{"formula": "cubic C", "sg": "Fd-3m", "case": "ε_[001] = +1.6%, uniaxial", "xc": "PBEsol", "electron effective mass m* [m_0]": 0.39, "measured": "unstrained C (diamond, Fd-3m): electron mass = 0.386 m_e (single crystal, conductivity, time-resolved cyclotron resonance)"}
{"formula": "rock-salt SrSe", "sg": "Fm-3m", "case": "under uniaxial strain of -2.4% in the [110] direction, other dimensions fixed", "xc": "LDA", "remark": "doubtful", "electron effective mass m* [m_0]": 0.34}
{"formula": "tetragonal PbTiO3", "case": "P = 10 GPa", "xc": "LDA", "remark": "doubtful", "electron effective mass m* [m_0]": 0.61}
{"formula": "perovskite KMgF3", "sg": "Pm-3m", "xc": "LDA", "electron effective mass m* [m_0]": 0.51}
{"formula": "cubic strontium hydride (SrH2)", "sg": "Fm-3m", "xc": "PBEsol", "electron effective mass m* [m_0]": 0.47}
{"formula": "cubic gold sulfide (Au2S)", "sg": "Pn-3m", "case": "P = 2 GPa", "xc": "PBE", "electron effective mass m* [m_0]": 0.47}
{"formula": "wurtzite AlN", "sg": "P63mc", "case": "+1% biaxial strain in the (0001) plane", "xc": "LDA", "electron effective mass m* [m_0]": 0.33}
{"formula": "antifluorite Na2Se", "sg": "Fm-3m", "case": "P = 2 GPa", "xc": "PBEsol+SOC", "electron effective mass m* [m_0]": 0.23}
{"formula": "rhombohedral scandium aluminum nitride (ScAlN2)", "sg": "R-3m", "case": "-1.6% (0001) biaxial strain", "xc": "GLLB-SC", "electron effective mass m* [m_0]": 0.41}
{"formula": "trigonal cadmium magnesium sulfide (CdMgS2)", "sg": "P3m1", "xc": "PBEsol", "electron effective mass m* [m_0]": 0.19}
{"formula": "tetragonal B2NP", "sg": "I-42d", "case": "+1.5% (110) biaxial strain", "xc": "vdW-DF-C09", "electron effective mass m* [m_0]": 0.34}
{"formula": "Sr4SeO3", "sg": "Pm-3m", "xc": "PBEsol", "electron effective mass m* [m_0]": 0.45}
{"formula": "trigonal Ga2BP3", "sg": "P3m1", "xc": "PBE", "electron effective mass m* [m_0]": 0.25}
{"formula": "half-Heusler TaFeSb", "xc": "LDA", "electron effective mass m* [m_0]": 0.33}
{"formula": "aluminum arsenide (AlAs)", "case": "ε_[001] = +0.5%, uniaxial", "xc": "PBE+D3", "remark": "doubtful", "electron effective mass m* [m_0]": 0.32, "measured": "unstrained AlAs (zincblende, F-43m): electron mass = 0.35 m_e (300 K)"}
{"formula": "rhombohedral B2PSb", "sg": "R3m", "xc": "PBE+D3(BJ)", "electron effective mass m* [m_0]": 0.30}
{"formula": "cubic cesium sodium iodide (CsNa3I4)", "sg": "Pm-3m", "xc": "LDA", "electron effective mass m* [m_0]": 0.29}
{"formula": "rhombohedral indium aluminum nitride (InAlN2)", "sg": "R3m", "xc": "PBEsol", "electron effective mass m* [m_0]": 0.13}
{"formula": "TiRuAl2", "sg": "F-43m", "xc": "r2SCAN+SOC", "electron effective mass m* [m_0]": 0.44}
{"formula": "tetragonal lanthanum scandium indium nitride (LaScInN3)", "sg": "I4mm", "xc": "PBEsol", "remark": "doubtful: the gap is so narrow that the bands may be inverted", "electron effective mass m* [m_0]": 0.18}
{"formula": "ScAl2N3", "sg": "P3m1", "case": "on the lattice of GaAl2N3", "xc": "LDA (VWN)", "electron effective mass m* [m_0]": 1.02}
{"formula": "wurtzite ZnS", "case": "+1% (0001) biaxial strain", "xc": "GLLB-SC", "electron effective mass m* [m_0]": 0.21, "measured": "unstrained ZnS (P63mc): electron mass = 0.28 m_e (experimental value quoted from Madelung's 1992 compilation)"}
{"formula": "CaMg2Sb2", "sg": "P-3m1", "case": "-1% biaxial strain in the (0001) plane", "xc": "mBJ", "electron effective mass m* [m_0]": 0.35}
{"formula": "defect chalcopyrite CdGa2Se4", "sg": "I-4", "case": "in the unit cell of CdAl2Se4", "xc": "PBEsol", "electron effective mass m* [m_0]": 0.13, "measured": "unstrained CdGa2Se4 (I-4): electron mass = 0.14 m_e (single crystal, 13 K, analysis of measured exciton spectra)"}